Computed values

| Formula | Space group | Case | Method | Enthalpy of formation [eV/atom] | expt. |
|---|---|---|---|---|---|
| KCu(CO3)F | Pmc21 | - | DFT-r2SCAN | -1.71 | - |
| K2Sn(CO3)2 | R-3m | - | r²SCANh | -1.64 | - |
| AgFeCl3 | C2221 | - | r²SCAN+rVV10 | -0.90 | - |
| GdHfTa3C5 | Cm | - | DFT-r2SCAN | -0.69 | - |
| ScInF6 | I4/m | - | r²SCAN0 | -3.65 | - |
| NiBeB | Pnma | without spin polarization | DFT-r2SCAN | -0.20 | - |
| Cs2LiCu3F12 | R-3m | - | DFT-r2SCAN | -2.22 | - |
| BaPb2Cl6 | P-6 | - | r²SCAN+rVV10 | -1.97 | - |
| Ca2NpSnN | P4/mmm | - | DFT-r2SCAN | -0.99 | - |
| Fe6Co7 | R-3m | - | DFT-PBE | 0.06 | - |
| KSrTiOsO6 | P4/nmm | - | r²SCAN+U | -2.51 | - |
| LiAlS2 | Pmc21 | - | r²SCAN+rVV10 | -1.46 | - |
| Ce3TaO4Cl6 | P63/m | - | r²SCAN+rVV10 | -3.10 | - |
| RbLuHfO4 | Pmc21 | - | HSEsol | -3.24 | - |
| Ca3TeO6 | P21/c | - | DFT-r2SCAN | -2.62 | - |
| Ca2Co2Si | Immm | - | DFT-r2SCAN | -0.16 | - |
| 2H-TaS2 | - | - | optB86b-vdW | -1.13 | formation enthalpy -354 kJ/mol, or -1.223 eV/atom (powder, Kubaschewski's thermochemical tables) |
| HgNpO4 | Cmmm | - | DFT-r2SCAN | -2.12 | - |
| Li2Y3CuGe3 | R3m | - | DFT-r2SCAN | -0.74 | - |
| YbBi2O4Br | P4/mmm | - | DFT-r2SCAN | -2.04 | - |
| moctezumite (PbUTe2O8) | - | - | r²SCAN+rVV10 | -1.94 | - |
| Ba2LaCuTiO7 | I4mm | - | DFT-r2SCAN | -2.84 | - |
| MnO | Fm-3m | - | r²SCAN+U | -1.96 | MnO (cubic, Fm-3m): formation enthalpy -385 kJ/mol (298 K) |
| Ta4Ir7Si6 | Im-3m | - | DFT-PBE | -0.51 | - |